C8H10K2N2Zn (C2/c): calculated and measured properties

Volume
- expt.: 14.08 Å³/atom (170 K, diffraction)
- calculated, r2SCAN+rVV10: 13.06 Å³/atom